Relaxed structures from a DFT study of Er on W's site in WO3 (P21/c)

They can include metastable forms and reference structures, such as a clean host or a free molecule. Learned potentials proposed many of the starting structures, and made any amorphous part.

A periodic cell (ErO120W39, atomic moments summing to 0.8 μB), relaxed in r2SCAN with forces of up to 0.12 eV/Å left:
160
Lattice="5.0934 -10.3897 7.7434 -10.3788 -5.1948 -7.7494 5.4774 -10.3897 -7.7316" pbc="T T T"
Er -3.593 -14.38 -13.39
O -1.04 -16.534 -11.543
O -6.395 -11.226 -11.516
O -3.764 -14.93 -11.37
O -2.557 -12.823 -9.974
O 0.033 -18.395 -9.931
O -2.579 -17.985 -9.944
W 1.54 -14.21 -9.935
O -5.258 -13.162 -9.917
O 0.03 -13.192 -9.909
W -3.75 -14.165 -9.774
W -1.061 -21.979 -9.408
O -2.232 -20.588 -9.442
W -1.067 -16.797 -9.381
O 0.467 -15.796 -9.403
W -6.368 -11.558 -9.398
W -1.039 -11.579 -9.406
O -4.836 -10.57 -9.418
O 0.482 -10.579 -9.379
O -7.533 -10.176 -9.369
O -2.225 -10.218 -9.449
O -2.211 -15.406 -9.276
O -4.886 -15.776 -9.213
O 1.541 -19.147 -7.784
O 1.531 -13.959 -7.77
O -3.768 -13.87 -7.76
O -3.753 -8.759 -7.824
O -1.097 -22.374 -7.701
O -1.105 -17.297 -7.692
O -6.413 -12.021 -7.698
O -1.13 -12.009 -7.704
O 4.166 -11.966 -7.667
O -6.355 -6.927 -7.741
O 0.038 -24.938 -7.391
O -0.149 -15.395 -6.16
O -7.842 -5.602 -6.205
O -0.087 -20.479 -6.059
W 1.487 -19.546 -6.075
O -2.695 -15.788 -6.112
W -3.843 -14.402 -6.056
W 1.346 -14.413 -6.079
O 0.11 -10.25 -6.063
O -5.326 -10.201 -6.114
W -3.864 -9.114 -6.105
W 1.484 -9.073 -6.065
O 2.631 -20.96 -6.032
O 2.56 -15.779 -6.022
O 5.177 -15.293 -6.028
O -2.586 -10.516 -6.039
O 2.891 -10.451 -6.037
O -5.314 -4.999 -6.047
O 2.992 -18.348 -5.551
O -2.312 -13.165 -5.56
O 0.361 -12.805 -5.575
O 5.685 -12.574 -5.65
O -4.857 -7.593 -5.614
O 0.383 -7.591 -5.621
O 3.17 -23.534 -5.49
W -1.151 -22.058 -5.472
O -2.324 -18.378 -5.522
O 0.388 -17.943 -5.526
W -1.165 -17.007 -5.535
W 4.136 -16.922 -5.531
O -4.93 -12.781 -5.533
W 3.985 -11.887 -5.505
W -6.429 -11.758 -5.549
W -1.191 -11.752 -5.543
O -7.544 -8.096 -5.467
O -2.285 -7.98 -5.55
O 2.987 -7.899 -5.517
W -6.518 -6.585 -5.526
W -1.204 -6.543 -5.549
O 0.366 -22.959 -5.387
O 2.956 -13.294 -5.398
O -3.832 -14.629 -3.996
O 1.426 -19.816 -3.926
O 1.302 -14.663 -3.926
O 6.633 -14.566 -3.916
O -6.496 -11.299 -3.856
O -3.878 -9.422 -3.937
O 1.442 -9.403 -3.924
O -3.889 -4.209 -3.912
O 4.173 -21.681 -3.8
O -1.24 -16.511 -3.848
O 4.091 -16.546 -3.814
O -1.208 -11.379 -3.823
O 4.109 -11.356 -3.819
O -1.173 -6.171 -3.834
O -0.165 -18.372 -2.252
W -3.954 -14.223 -2.283
O -5.466 -13.199 -2.275
W 1.348 -19.378 -2.225
W 6.645 -19.378 -2.209
O 5.124 -18.38 -2.155
O -2.787 -17.996 -2.225
O 2.528 -18.001 -2.203
O 7.81 -17.987 -2.204
W 1.328 -14.207 -2.225
W 6.631 -14.179 -2.2
O -0.193 -13.197 -2.168
O 5.108 -13.173 -2.16
O 2.494 -12.826 -2.244
W -3.93 -9.004 -2.234
W 1.376 -8.989 -2.216
O -0.159 -8.001 -2.178
O -2.753 -7.614 -2.206
O 2.525 -7.587 -2.202
W 1.333 -3.805 -2.215
O -0.202 -2.83 -2.172
O -2.773 -2.409 -2.171
O -2.801 -12.845 -2.109
O -5.013 -15.848 -1.846
O 8.164 -20.585 -1.699
W -1.275 -16.804 -1.664
W 4.027 -16.784 -1.666
O 0.236 -15.786 -1.67
O 5.546 -15.772 -1.673
O 2.848 -15.408 -1.71
W -1.238 -11.592 -1.657
O -5.01 -10.599 -1.702
O 0.265 -10.58 -1.691
O -2.425 -10.223 -1.705
O 2.843 -10.215 -1.699
W -1.249 -6.411 -1.665
O 0.277 -5.41 -1.68
O -2.407 -5.013 -1.714
O -2.467 -15.412 -1.632
W 4.022 -11.602 -1.631
O -4.272 -14.083 -0.123
O 1.334 -13.972 -0.055
O 6.589 -13.908 -0.06
O 1.372 -8.723 -0.063
O 6.678 -19.131 -0.04
O 3.955 -17.193 0.042
O -1.319 -6.789 0.049
O 1.321 -3.525 -0.036
O 3.861 -12.072 0.058
O -1.277 -11.975 0.057
O 7.687 -15.712 1.637
W 6.515 -14.348 1.642
O 5.012 -10.174 1.644
O -0.253 -10.092 1.638
W 1.285 -9.126 1.644
O 2.435 -15.769 1.721
O 5.014 -15.363 1.66
W 1.233 -14.342 1.66
O 2.411 -10.558 1.691
O 2.373 -5.379 1.657
W 1.271 -3.946 1.667
O 2.812 -13.215 2.221
O 0.291 -12.701 2.151
O 5.468 -12.734 2.175
W 3.904 -11.788 2.202
W -1.274 -11.71 2.221
O 2.781 -7.957 2.216
O 0.193 -7.52 2.152
O 6.476 -14.615 3.823
O 1.194 -9.397 3.816
O 3.845 -11.365 3.904
W 3.818 -11.607 6.071

A periodic cell (ErO120W39, charge +1), relaxed in r2SCAN with forces of up to 0.13 eV/Å left:
160
Lattice="5.0934 -10.3897 7.7434 -10.3788 -5.1948 -7.7494 5.4774 -10.3897 -7.7316" pbc="T T T"
Er -3.665 -14.332 -13.651
O -1.022 -16.557 -11.542
O -3.801 -14.818 -11.524
O -6.4 -11.172 -11.457
O -2.548 -12.865 -9.981
O 0.071 -18.403 -9.92
O -2.534 -18.061 -9.933
W -3.746 -14.217 -9.872
W 1.557 -14.22 -9.933
O -5.252 -13.165 -9.907
O 0.046 -13.21 -9.908
W -1.006 -21.979 -9.73
O -2.191 -20.682 -9.367
W -1.047 -16.823 -9.387
O 0.468 -15.805 -9.392
O -2.235 -15.451 -9.355
W -6.341 -11.58 -9.382
W -1.052 -11.617 -9.407
O -4.832 -10.583 -9.375
O 0.467 -10.608 -9.391
O -2.231 -10.25 -9.449
O -4.859 -15.8 -9.294
O -7.515 -10.201 -9.321
O -0.828 -22.731 -7.805
O 1.569 -19.174 -7.792
O 1.546 -13.986 -7.769
O -3.762 -13.916 -7.772
O -3.731 -8.763 -7.812
O -0.32 -24.077 -7.741
O -1.1 -17.301 -7.694
O -6.395 -12.062 -7.657
O -1.129 -12.033 -7.702
O 4.169 -11.996 -7.657
O -6.357 -6.932 -7.725
O -0.126 -15.434 -6.151
O -7.848 -5.578 -6.177
O -0.06 -20.528 -6.086
W 1.52 -19.567 -6.081
O -2.66 -15.823 -6.135
W -3.793 -14.439 -6.082
W 1.364 -14.438 -6.08
O 0.201 -10.307 -6.055
O -5.288 -10.234 -6.11
W -3.847 -9.117 -6.095
W 1.53 -9.087 -6.051
O 2.64 -20.992 -6.039
O 2.583 -15.803 -6.013
O 5.197 -15.313 -5.998
O -2.533 -10.501 -6.038
O 3.036 -10.393 -6.021
O -5.283 -5.031 -6.049
W -6.414 -11.816 -5.651
O -2.324 -13.166 -5.55
O 0.35 -12.854 -5.577
O 5.694 -12.569 -5.63
O -4.866 -7.622 -5.607
O 0.396 -7.64 -5.615
O 3.132 -23.593 -5.53
O -2.306 -18.402 -5.508
O 3 -18.374 -5.549
O 0.399 -17.983 -5.528
W -1.14 -17.031 -5.524
W 4.156 -16.936 -5.52
O -4.937 -12.812 -5.511
W 3.995 -11.907 -5.473
W -1.174 -11.765 -5.547
O -7.551 -8.09 -5.465
O -2.285 -7.973 -5.513
O 3.003 -7.852 -5.509
W -6.512 -6.574 -5.526
W -1.172 -6.563 -5.532
W -1.123 -22.032 -5.394
O 2.942 -13.3 -5.41
O 0.368 -22.968 -5.259
O -3.778 -14.709 -3.989
O 1.417 -19.843 -3.919
O 1.331 -14.686 -3.914
O 6.684 -14.633 -3.888
O -6.526 -11.254 -3.88
O -3.862 -9.446 -3.928
O 1.493 -9.414 -3.908
O -3.875 -4.237 -3.907
O 4.146 -21.742 -3.814
O 4.115 -16.578 -3.801
O -1.217 -16.529 -3.839
O -1.163 -11.378 -3.833
O 4.09 -11.407 -3.78
O -1.122 -6.175 -3.823
O -5.433 -13.196 -2.513
W -3.912 -14.219 -2.299
W 1.365 -19.39 -2.222
W 6.652 -19.427 -2.203
O -0.146 -18.379 -2.229
O -2.751 -18.013 -2.221
O 2.55 -18.028 -2.207
O 7.837 -18.043 -2.21
W 1.356 -14.236 -2.214
W 6.632 -14.207 -2.179
O -0.151 -13.209 -2.165
O 5.136 -13.205 -2.169
O -2.734 -12.856 -2.215
O 2.528 -12.852 -2.216
W -3.876 -8.997 -2.232
W 1.391 -9.001 -2.201
O -0.136 -8.011 -2.177
O -2.715 -7.619 -2.229
O 2.544 -7.599 -2.171
W 1.37 -3.82 -2.207
O -0.152 -2.82 -2.172
O -2.741 -2.443 -2.175
O 5.144 -18.406 -2.133
O 8.147 -20.637 -1.698
O -5.028 -15.781 -1.721
O 2.87 -15.44 -1.701
W -1.213 -11.614 -1.669
O -4.993 -10.625 -1.738
O 0.289 -10.593 -1.683
O -2.403 -10.241 -1.706
O 2.865 -10.23 -1.659
W -1.215 -6.409 -1.653
O 0.301 -5.408 -1.653
O -2.392 -5.037 -1.705
W -1.263 -16.809 -1.648
W 4.052 -16.817 -1.646
O 0.249 -15.795 -1.65
O 5.571 -15.806 -1.639
O -2.463 -15.416 -1.592
W 4.023 -11.618 -1.627
O -4.356 -13.663 -0.259
O 6.611 -13.926 -0.054
O 6.717 -19.163 -0.029
O 1.363 -13.99 -0.039
O -1.28 -12.018 0.039
O 1.379 -8.75 -0.044
O 1.326 -3.527 -0.022
O 3.962 -17.227 0.059
O 3.92 -12.078 0.068
O -1.299 -6.808 0.054
O 7.758 -15.733 1.575
W 6.561 -14.377 1.643
O -0.255 -10.151 1.627
O 2.393 -5.387 1.631
O 2.482 -15.769 1.733
O 5.072 -15.411 1.665
W 1.266 -14.365 1.672
O 2.437 -10.567 1.714
O 5.044 -10.2 1.66
W 1.263 -9.181 1.655
W 1.297 -3.958 1.678
O 2.816 -13.201 2.235
O 5.486 -12.785 2.189
O 0.277 -12.746 2.158
W -1.293 -11.778 2.211
W 3.946 -11.8 2.222
O 2.788 -7.964 2.229
O 0.198 -7.559 2.159
O 6.525 -14.657 3.839
O 1.189 -9.423 3.816
O 3.906 -11.376 3.926
W 3.85 -11.624 6.09

A periodic cell (ErO48W15, charge +1), relaxed in r2SCAN with forces of up to 0.33 eV/Å left:
64
Lattice="0 -10.3897 0 10.5708 0 0.0118 5.0934 -5.1948 7.7434" pbc="T T T"
O 9.428 -6.896 0.018
O 9.128 -1.647 0.02
O 2.895 -9.749 0.059
O 3.941 -6.735 0.095
O 2.473 -10.773 1.014
O 7.665 -5.362 1.45
O 9.998 -10.192 1.637
W 6.598 -3.915 1.558
O 7.511 -10.599 1.745
O 4.902 -10.098 1.742
W 6.486 -9.13 1.67
O 5.017 -4.846 1.666
W 1.191 -3.938 1.664
O 2.393 -5.282 1.757
O 10.224 -4.922 1.751
Er 11.779 -9.1 1.884
O 8.034 -7.957 2.124
O 2.702 -2.656 2.079
W 3.984 -11.762 2.19
W 9.185 -11.681 2.249
O 5.507 -7.456 2.178
O 7.982 -2.785 2.16
O 10.675 -2.347 2.199
O 2.893 -7.843 2.322
W 3.988 -6.453 2.273
W 9.13 -6.503 2.273
O 5.451 -2.365 2.32
O 10.655 -7.385 2.413
O 6.473 -9.299 3.833
O 6.604 -4.374 3.794
O 11.769 -4.104 3.839
O 3.727 -11.301 3.878
O 11.91 -9.705 3.934
O 9.071 -11.37 3.987
O 8.882 -6.055 3.97
O 4.008 -5.996 3.994
O 4.892 -13.221 5.38
O 10.261 -8.045 5.366
O 12.923 -7.64 5.445
W 6.371 -3.869 5.429
O 10.143 -13.159 5.58
O 12.861 -12.771 5.635
W 11.874 -9.092 5.586
W 6.394 -8.972 5.554
O 4.918 -7.916 5.577
O 7.606 -7.586 5.643
W 11.661 -3.76 5.554
O 7.52 -12.93 5.788
O 5.322 -10.591 5.944
O 10.558 -5.379 5.941
W 9.271 -6.649 6.014
W 14.423 -11.656 6.075
W 9.09 -11.561 6.127
O 10.591 -10.55 6.132
O 7.877 -10.221 6.052
W 14.363 -6.351 6.099
O 13.14 -5.029 6.056
O 13.261 -10.223 6.229
O 5.303 -5.25 6.286
O 7.832 -5.08 6.439
O 11.651 -8.607 7.606
O 11.597 -13.987 7.683
O 6.306 -8.802 7.676
O 9.362 -6.99 7.715

A periodic cell (ErO120W39, charge +1), relaxed in r2SCAN with forces of up to 0.12 eV/Å left:
160
Lattice="5.0934 -10.3897 7.7434 -10.3788 -5.1948 -7.7494 5.4774 -10.3897 -7.7316" pbc="T T T"
Er -3.683 -14.374 -13.546
O -1.072 -16.475 -11.645
O -6.374 -11.339 -11.56
O -3.681 -14.834 -11.508
O 0.041 -18.39 -9.986
W 1.629 -14.281 -9.961
O -2.568 -17.966 -9.94
W -3.742 -14.18 -9.861
O -5.252 -13.184 -9.948
O 0.053 -13.244 -9.948
O -2.555 -12.814 -9.95
O 0.496 -15.812 -9.486
O -4.807 -10.598 -9.459
W -1.092 -21.938 -9.416
O -2.227 -20.548 -9.412
W -1.051 -16.793 -9.405
W -0.928 -11.727 -9.414
W -6.348 -11.562 -9.416
O 0.497 -10.62 -9.404
O -2.159 -10.251 -9.404
O -7.502 -10.169 -9.406
O -4.834 -15.78 -9.308
O -2.188 -15.395 -9.346
O 1.503 -19.158 -7.788
O 1.509 -13.962 -7.808
O -3.768 -13.894 -7.809
O -3.766 -8.767 -7.812
O -1.154 -22.376 -7.72
O -1.034 -17.218 -7.707
O -1.058 -12.068 -7.703
O 4.086 -12.12 -7.723
O -6.377 -11.983 -7.708
O -6.128 -7.039 -7.744
O -7.83 -5.555 -6.722
O 4.944 -10.259 -6.208
O 2.623 -20.98 -6.059
W 1.461 -19.585 -6.082
O 2.616 -15.793 -6.096
O -2.658 -15.745 -6.103
W -3.802 -14.357 -6.107
W 1.527 -14.346 -6.091
O -2.673 -10.602 -6.11
W -3.774 -9.187 -6.099
W 1.433 -9.191 -6.063
O -0.101 -20.49 -6.031
O -0.066 -15.36 -6.019
O 5.225 -15.365 -6.048
O 2.465 -10.65 -6.024
O -5.335 -10.145 -6.044
O -0.151 -10.145 -5.992
O 0.332 -22.974 -5.636
O 2.998 -18.37 -5.566
O -2.295 -18.314 -5.607
O -2.328 -13.165 -5.576
O 2.924 -13.193 -5.561
O -2.303 -7.952 -5.602
O 2.943 -7.984 -5.568
O -7.626 -7.867 -5.622
W -6.335 -6.589 -5.589
O 3.167 -23.568 -5.498
W -1.228 -22.119 -5.536
O 0.398 -17.955 -5.475
W 4.137 -16.967 -5.525
W -1.089 -16.921 -5.511
O -4.911 -12.769 -5.538
O 0.353 -12.776 -5.535
O 5.622 -12.79 -5.512
W -1.139 -11.773 -5.502
W -6.413 -11.737 -5.536
W 4.146 -11.716 -5.509
O -4.862 -7.59 -5.469
O 0.361 -7.554 -5.545
W -1.136 -6.538 -5.539
O 1.534 -19.878 -3.917
O -3.808 -14.69 -3.941
O 1.417 -14.627 -3.916
O 6.73 -14.582 -3.917
O -3.799 -9.433 -3.921
O 1.421 -9.404 -3.902
O -3.826 -4.254 -3.938
O 4.134 -21.7 -3.783
O -1.261 -16.517 -3.791
O 4.064 -16.546 -3.819
O -1.288 -11.428 -3.783
O -6.494 -11.335 -3.822
O 4.077 -11.3 -3.794
O -1.231 -6.158 -3.823
O -0.094 -18.473 -2.297
W -4.011 -14.272 -2.268
W 1.567 -19.532 -2.202
W 6.643 -19.372 -2.192
O 5.117 -18.385 -2.167
O -2.742 -17.955 -2.161
O 2.545 -18.014 -2.189
O 7.804 -17.98 -2.181
W 1.356 -14.181 -2.223
W 6.635 -14.156 -2.218
O -5.451 -13.217 -2.202
O -0.187 -13.201 -2.196
O 5.11 -13.166 -2.222
O 2.508 -12.793 -2.206
W -3.919 -9.006 -2.222
W 1.391 -9.004 -2.195
O -0.15 -7.992 -2.184
O -2.742 -7.617 -2.16
O 2.528 -7.596 -2.18
W 1.362 -3.777 -2.208
O -0.137 -2.745 -2.22
O -2.76 -2.411 -2.239
O -2.809 -12.97 -1.914
W -1.046 -17.062 -1.711
W 4.042 -16.765 -1.665
O 0.237 -15.788 -1.705
O 5.559 -15.763 -1.707
O 2.848 -15.401 -1.682
O -5.022 -10.593 -1.705
O 0.249 -10.586 -1.7
O -2.448 -10.271 -1.668
O 2.858 -10.203 -1.661
W -1.203 -6.442 -1.675
O 0.281 -5.373 -1.722
O -2.386 -5.01 -1.686
O 8.149 -20.59 -1.649
W -1.237 -11.617 -1.628
W 4.04 -11.593 -1.643
O -5.029 -15.729 -1.529
O -2.509 -15.5 -1.287
O 1.327 -13.915 -0.063
O 6.562 -13.895 -0.07
O 1.339 -8.731 -0.055
O 1.283 -3.539 -0.059
O 6.575 -19.175 -0.032
O 4.007 -17.164 0.044
O -2.313 -14.95 0.048
O -1.253 -6.812 0.036
O -1.22 -11.982 0.088
O 3.948 -12.039 0.053
O 7.694 -15.711 1.631
W 1.29 -14.319 1.644
W 6.557 -14.288 1.644
O 2.446 -15.72 1.655
O -0.237 -15.349 1.662
O 5.042 -15.323 1.726
O 2.445 -10.536 1.695
O -0.239 -10.108 1.678
O 5.038 -10.149 1.666
W 1.282 -9.132 1.656
O 2.453 -5.312 1.679
W 1.252 -3.954 1.65
O 2.82 -13.149 2.218
O 0.288 -12.709 2.209
O 5.486 -12.717 2.197
W -1.281 -11.747 2.238
W 3.947 -11.727 2.228
O 2.789 -7.922 2.186
O 0.204 -7.546 2.196
O 6.557 -14.556 3.831
O 1.232 -9.398 3.837
O 3.923 -11.288 3.935
W 3.791 -11.62 6.092

A periodic cell (ErO120W39, charge +1), relaxed in r2SCAN with forces of up to 0.16 eV/Å left:
160
Lattice="5.0934 -10.3897 7.7434 -10.3788 -5.1948 -7.7494 5.4774 -10.3897 -7.7316" pbc="T T T"
Er -3.642 -14.447 -13.477
O -0.971 -16.557 -11.575
O -6.339 -11.227 -11.517
O -4.021 -15.077 -11.357
O -2.585 -18.015 -9.961
O 0.037 -18.407 -9.918
W 1.536 -14.229 -9.938
O -5.26 -13.214 -9.854
O 0.013 -13.216 -9.898
O -2.586 -12.848 -9.925
W -1.057 -21.987 -9.409
O -2.241 -20.598 -9.444
W -1.06 -16.834 -9.427
O 0.448 -15.807 -9.396
O -2.249 -15.438 -9.45
W -3.749 -14.138 -9.418
W -6.344 -11.591 -9.393
W -1.035 -11.614 -9.39
O -4.817 -10.604 -9.425
O 0.479 -10.609 -9.36
O -7.52 -10.205 -9.379
O -2.213 -10.238 -9.446
O -4.879 -15.825 -9.114
O 1.586 -19.164 -7.788
O 1.538 -13.988 -7.762
O -3.743 -8.818 -7.813
O -6.292 -6.897 -7.753
O -1.081 -22.374 -7.698
O -1.166 -17.267 -7.725
O -3.732 -13.906 -7.665
O 4.102 -12.063 -7.695
O -6.407 -12.033 -7.69
O -1.133 -12.031 -7.683
O -0.168 -15.431 -6.179
O -7.854 -5.667 -6.179
W 1.634 -19.439 -6.058
W 1.318 -14.46 -6.079
O -5.344 -10.246 -6.102
W -3.884 -9.179 -6.098
O 2.585 -21.035 -6.024
O -0.073 -20.453 -6.024
O -2.722 -15.846 -6.047
O 2.553 -15.822 -6.005
O 5.198 -15.265 -5.992
O -2.608 -10.6 -6.013
O 0.123 -10.255 -6.022
W 1.595 -8.912 -5.996
O 2.954 -10.465 -5.944
W 4.002 -11.97 -5.84
O 5.731 -12.544 -5.681
O 0.362 -7.601 -5.661
O 3.025 -18.375 -5.594
O 0.383 -17.966 -5.589
W -1.196 -17.057 -5.557
W 4.253 -16.77 -5.559
W -3.658 -14.35 -5.6
O 0.346 -12.861 -5.574
W -1.034 -11.585 -5.558
O -7.474 -8.095 -5.553
O -4.851 -7.647 -5.619
W -1.3 -6.545 -5.558
W -6.345 -6.42 -5.587
W -1.031 -21.915 -5.496
O -2.324 -18.447 -5.536
O -2.282 -13.203 -5.493
O -4.947 -12.824 -5.509
W -6.458 -11.821 -5.541
O -2.285 -8.045 -5.546
O 2.998 -7.875 -5.531
O 3.125 -23.633 -5.361
O 0.321 -23.045 -5.422
O 2.975 -13.307 -5.414
O 4.963 -9.923 -4.064
O 1.456 -19.815 -3.931
O -1.207 -16.579 -3.865
O -3.855 -14.692 -3.858
O 1.328 -14.661 -3.939
O 6.649 -14.559 -3.931
O 4.398 -11.244 -3.86
O -3.877 -9.45 -3.931
O 1.436 -9.396 -3.921
O -3.901 -4.207 -3.916
O 4.14 -21.713 -3.793
O 4.111 -16.554 -3.82
O -6.529 -11.345 -3.85
O -1.122 -11.342 -3.823
O -1.19 -6.205 -3.839
O 2.537 -12.805 -2.316
W 1.372 -19.408 -2.223
W 6.632 -19.391 -2.178
O -0.145 -18.409 -2.242
O -2.76 -18.016 -2.223
O 2.527 -18.003 -2.197
O 7.799 -18.007 -2.165
W 1.37 -14.199 -2.243
W 6.635 -14.208 -2.207
O -5.462 -13.195 -2.249
O -0.156 -13.197 -2.152
O -2.749 -12.796 -2.205
W -3.909 -9.023 -2.233
W 1.386 -9.004 -2.199
O -0.15 -8.021 -2.154
O -2.749 -7.628 -2.214
O 2.53 -7.605 -2.19
W 1.377 -3.823 -2.21
O -0.182 -2.846 -2.156
O -2.785 -2.433 -2.184
O 5.113 -18.405 -2.112
O 5.096 -13.196 -2.143
W -3.926 -14.108 -1.864
O 8.174 -20.621 -1.713
W -1.22 -16.808 -1.69
W 4.019 -16.796 -1.668
O -5.034 -15.842 -1.694
O 0.287 -15.786 -1.698
O 5.552 -15.802 -1.686
O -2.407 -15.433 -1.679
O 2.874 -15.386 -1.722
O -5.014 -10.599 -1.704
O -2.398 -10.222 -1.712
O 2.881 -10.242 -1.736
W -1.239 -6.416 -1.671
O 0.277 -5.418 -1.685
O -2.415 -5.031 -1.727
W -1.213 -11.598 -1.646
W 4.04 -11.638 -1.586
O 0.297 -10.599 -1.65
O -4.055 -13.956 -0.114
O 1.415 -13.922 -0.056
O 6.735 -19.184 -0.005
O 3.926 -17.191 0.041
O 6.577 -13.952 -0.048
O 1.371 -8.794 -0.046
O -1.316 -6.774 0.049
O 1.371 -3.533 -0.035
O 3.828 -12.086 0.11
O -1.331 -12.019 0.057
O 7.655 -15.79 1.644
W 6.498 -14.415 1.644
O 2.398 -15.801 1.734
O -0.18 -15.358 1.699
O 4.989 -15.399 1.663
W 1.356 -14.177 1.677
O 5.011 -10.18 1.717
O -0.295 -10.14 1.667
W 1.235 -9.185 1.665
O 2.366 -5.434 1.654
W 1.468 -3.868 1.688
O 2.374 -10.61 1.755
O 0.23 -12.714 2.116
O 0.182 -7.541 2.139
O 2.819 -13.211 2.224
O 5.449 -12.781 2.174
W -1.393 -11.757 2.239
W 4.034 -11.648 2.156
O 2.762 -8.011 2.216
O 6.483 -14.627 3.826
O 1.176 -9.402 3.845
O 3.903 -11.372 3.937
W 3.847 -11.611 5.909

A periodic cell (ErO48W15, charge +1), relaxed in HSE06 with forces of up to 0.22 eV/Å left:
64
Lattice="0 -10.3897 0 10.5708 0 0.0118 5.0934 -5.1948 7.7434" pbc="T T T"
O 9.351 -6.762 0.036
O 4.027 -6.797 0.095
O 1.273 -6.631 1.153
O 2.463 -10.916 1.458
O 7.599 -5.444 1.624
O 5.032 -4.923 1.638
W 6.508 -3.786 1.585
O 10.052 -10.217 1.673
W 6.47 -9.248 1.674
W 11.639 -3.84 1.697
O 7.539 -10.727 1.794
O 4.961 -10.164 1.787
Er 1.353 -9.159 1.799
O 2.144 -5.709 1.767
O 10.166 -4.839 1.756
O 8.212 -8.087 2.046
O 10.958 -7.141 2.145
W 8.974 -6.477 2.119
O 2.872 -3.082 2.106
O 8.103 -2.895 2.055
O 5.514 -2.335 2.078
O 10.793 -2.304 2.103
W 3.776 -1.497 2.145
W 9.142 -11.651 2.198
O 5.711 -7.513 2.176
W 4.158 -6.594 2.238
O 3.159 -8.039 2.302
O 6.519 -4.231 3.725
O 6.552 -9.369 3.817
O 11.773 -4.152 3.809
O 3.734 -11.537 3.861
O 9.133 -11.494 3.933
O 11.785 -9.579 3.889
O 9.007 -6.232 3.85
O 4.088 -6.1 3.92
W 6.454 -3.906 5.413
W 6.515 -9.106 5.535
W 11.756 -8.995 5.538
O 10.271 -7.97 5.461
O 12.986 -7.697 5.461
W 11.783 -3.902 5.536
O 5.001 -13.241 5.628
O 10.264 -13.191 5.636
O 12.942 -12.911 5.648
O 5.015 -7.972 5.602
O 7.677 -7.731 5.622
O 7.623 -12.99 5.754
O 5.278 -10.596 5.888
O 10.56 -5.387 5.918
O 13.184 -5.147 5.944
O 7.872 -10.377 6.003
W 9.114 -6.459 6.045
W 9.193 -11.689 6.118
W 14.386 -11.637 6.056
O 10.562 -10.556 6.074
O 13.186 -10.309 6.067
W 14.485 -6.477 6.066
O 7.847 -5.134 6.112
O 5.339 -5.319 6.199
O 11.692 -8.731 7.603
O 11.659 -14.146 7.703
O 6.372 -8.912 7.704
O 9.218 -6.883 7.719
O 14.3 -6.843 7.742

A periodic cell (ErO48W15, net moment 1 μB), relaxed in HSE06 with forces of up to 0.39 eV/Å left:
64
Lattice="0 -10.3897 0 10.5708 0 0.0118 5.0934 -5.1948 7.7434" pbc="T T T"
O 4.122 -1.655 0.025
O 9.193 -1.583 0.034
O 3.762 -6.874 0.068
O 9.397 -6.754 0.097
O 10.374 -9.36 0.313
O 2.741 -10.636 1.553
O 7.681 -5.321 1.626
O 4.964 -5.052 1.556
W 6.612 -9.046 1.715
W 6.409 -4.036 1.668
W 1.293 -3.872 1.701
O 8.12 -10.411 1.803
O 5.351 -10.329 1.801
O 2.36 -5.38 1.818
O 10.293 -4.813 1.815
O 5.443 -7.625 2.019
O 10.813 -2.097 1.981
Er 11.746 -9.31 2.115
W 3.952 -11.731 2.237
O 8.071 -7.854 2.188
W 3.825 -6.597 2.191
O 2.81 -2.811 2.193
O 5.489 -2.485 2.218
O 2.836 -8.018 2.312
W 9.237 -6.432 2.287
O 8.044 -2.891 2.281
W 9.079 -1.511 2.253
O 10.71 -7.382 2.387
O 6.567 -9.309 3.835
O 6.454 -4.338 3.759
O 11.732 -4.027 3.848
O 3.84 -11.353 3.938
O 3.962 -6.225 3.884
O 9.247 -11.51 3.959
O 9.014 -6.047 3.978
O 11.652 -9.797 4.168
W 6.393 -3.855 5.444
O 4.928 -13.206 5.493
O 10.223 -7.952 5.536
O 12.915 -7.706 5.512
O 7.594 -12.928 5.554
W 6.517 -9.047 5.554
O 4.942 -8.043 5.64
O 7.633 -7.639 5.649
W 11.803 -3.836 5.579
O 10.259 -13.175 5.748
O 12.941 -12.835 5.67
W 11.675 -8.99 5.731
O 5.314 -5.457 5.946
O 13.189 -5.125 5.905
O 5.341 -10.582 5.991
O 7.892 -10.314 5.958
O 10.582 -5.337 6.01
W 9.138 -11.685 6.133
W 14.414 -11.578 6.14
W 14.434 -6.505 6.055
W 9.095 -6.362 6.112
O 13.217 -10.26 6.211
O 7.85 -5.051 6.184
O 10.507 -10.564 6.322
O 6.054 -14.091 7.631
O 11.823 -14.087 7.73
O 6.464 -8.852 7.721
O 11.67 -8.694 7.715
